DFT results

LDA gives 1T-PtSe2 [P-3m1] an electronic DOS in a window of about ±0.2 eV centered on the Fermi energy of 0.267 states/eV per atom and a Fermi-surface average of v_F of 4.688 10⁵ m/s.
LDA gives a 2D form of GaSbSTe2 (remark: without LO-TO splitting) a highest phonon wavenumber at q = 0 (without LO–TO splitting) of 253 cm^-1.
PBE+D3(BJ) gives NbWSe4 [P-6m2] (+2.4% biaxial strain in the (0001) plane) an electronic DOS in a window of about ±0.2 eV centered on the Fermi energy of 0.479 states/eV per atom, an E_strained − E_unstrained of 14.50 meV atom⁻¹ and a half-trace of the in-plane stress tensor (compression negative) of 4.709 GPa.
PET-OMAD-S (machine-learned potential) predicts that pyrochlore La2Ti2O7 (+2% (001) biaxial strain) has a cell volume per atom of 13.1 Å3/atom. Experimentally, unstrained La2Ti2O7 (P21) has a volume of 12.65 Å³/atom (diffraction).
PBE predicts that zincblende GaP [F-43m, cubic] has a cell volume per atom of 21.3 Å3/atom. As measured, it has a volume of 20.24 Å³/atom (diffraction).
r²SCAN predicts that Sc2TaNbO8 [C2, monoclinic] has a calculated band gap of 3.77 eV.
LDA predicts that MnFeNi6 [Fm-3m] has an electronic DOS in a window of about ±0.2 eV centered on the Fermi energy of 0.888 states/eV per atom, a degree of spin polarisation around E_F of -20.96 % and a maximum atom-resolved spin moment of 2.914 μ_B.
PBEsol predicts that Mn2PtPd [Pmmm, orthorhombic] (+2.4% axial strain in the [100] direction) has a magnetic moment per atom of 0.00 μ_B/atom.
LDA predicts that GeSnO2 [P4mm] has a calculated lowest direct bandgap of 1.562 eV.
Stillinger-Weber (force field) gives Cd3Zn3TeS2Se3 [P31m, trigonal] a lowest q = 0 optical phonon frequency ν_opt (minus sign if imaginary) of 80.01 cm^-1.
LDA gives TeMoSe6 [Pmm2, orthorhombic] an electronic DOS in a window of about ±0.2 eV centered on the Fermi energy of 0.649 states/eV per atom.
Stillinger-Weber (force field) predicts that Hg4SSeTe2 [Pm, monoclinic] (1.5 GPa) has a cell volume per atom of 29.1 Å3/atom.
PBEsol predicts that Pt2WGa [Fm-3m, cubic] has an electronic DOS in a window of about ±0.2 eV centered on the Fermi energy of 0.797 states/eV per atom and a Fermi-surface average of v_F of 4.528 10⁵ m/s.
PBEsol gives TiNbAl2 [Fm-3m, cubic] an electronic DOS in a window of about ±0.2 eV centered on the Fermi energy of 1.012 states/eV per atom, a Fermi-surface average of v_F of 3.290 10⁵ m/s, an intraband plasma frequency ω_p (isotropic average) of 4.604 eV and a directionally averaged resistivity–mean free path product of 9.312 10⁻¹⁶ Ω m².
r²SCAN predicts that a 2D form of Ga4Se3Te3 (remark: doubtful) has a conduction band minimum below the vacuum level of 4.37 eV.
WC gives In3GaN4 [P3m1] a calculated band gap of 0.00 eV.
PBE predicts that GaAlN2 [P3m1] (-1.6% biaxial strain in the (0001) plane) has a cell volume per atom of 10.9 Å3/atom.
MACE-MPA-0 (machine-learned potential) predicts that ZrWGa6 [C2/m] (+2% biaxial strain in the (010) plane, other dimensions held) has an E_strained − E_unstrained of 8.660 meV atom⁻¹ and a half-trace of the in-plane stress tensor (compression negative) of 4.054 GPa.
PBEsol gives BaSr3F8 [R-3m] (-1% biaxial strain in the (0001) plane) an E_strained − E_unstrained of 1.524 meV atom⁻¹ and a half-trace of the in-plane stress tensor (compression negative) of -1.167 GPa.
PBEsol predicts that ZrNbCrN3 [Imm2] (-0.75% biaxial strain in the (001) plane) has a longest Nb bond length in the first coordination shell of 2.256 angstrom and a lattice strain perpendicular to the (001) planes of 0.638 %.
GFN1-xTB (tight binding) gives NbWMo2S8 [Pmm2, orthorhombic] (+0.8% axial strain in the [100] direction) an electronic DOS in a window of about ±0.4 eV centered on the Fermi energy of 0.376 states/eV per atom, an E_strained − E_unstrained of 0.575 meV atom⁻¹ and a σ_uniaxial (tensile > 0) of 1.111 GPa.
r²SCAN predicts that BaSrO2 [R-3m] (-4.5% biaxial strain in the (0001) plane) has a cell volume per atom of 18.0 Å3/atom.
PBE predicts that BeAl [P-6m2] (at 6 GPa) has a cell volume per atom of 12.1 Å3/atom.
PBEsol gives Sc2InGaO6 [P-6m2, hexagonal] a cell volume per atom of 11.9 Å3/atom.
PBEsol predicts that BaCaTi2O6 [Imm2] (+2% biaxial strain in the (001) plane) has a longest O bond length in the first coordination shell of 2.011 angstrom and a lattice strain perpendicular to the (001) planes of -1.292 %.
HSE06 predicts that cubic PbTiO3 (input space group Pmmm, No. 47) has a calculated band gap of 2.70 eV.
PBEsol gives cubic perovskite CaSnO3 [Pm-3m] a calculated lowest direct bandgap of 2.690 eV.
LDA gives Pb4SnS3Te2 [I4mm, tetragonal] (+3% (001) biaxial strain) an E_strained − E_unstrained of 19.57 meV atom⁻¹ and a half-trace of the in-plane stress tensor (compression negative) of 3.568 GPa.
PW91 gives InAl3C3 [P-6m2, hexagonal] an electronic DOS in a window of about ±0.2 eV centered on the Fermi energy of 0.263 states/eV per atom.
PBE predicts that TiFeO3 [R3c, rhombohedral] has an E_f of -2.19 eV atom⁻¹. In experiments on TiFeO3 (ilmenite, R-3), the formation enthalpy is -1233.3 kJ/mol (298 K).
PBEsol predicts that La2RuAlO6 [I4/m, tetragonal] (+1.5% (001) biaxial strain) has a magnetic moment per atom of 0.10 μ_B/atom.
PBEsol gives SiO2 [Fddd] (+0.5% uniaxial strain along [100]) an orientationally averaged effective hole mass (harmonic average) of 2.286 m₀, an E_strained − E_unstrained of 0.102 meV atom⁻¹ and a σ_uniaxial (tensile > 0) of 0.616 GPa.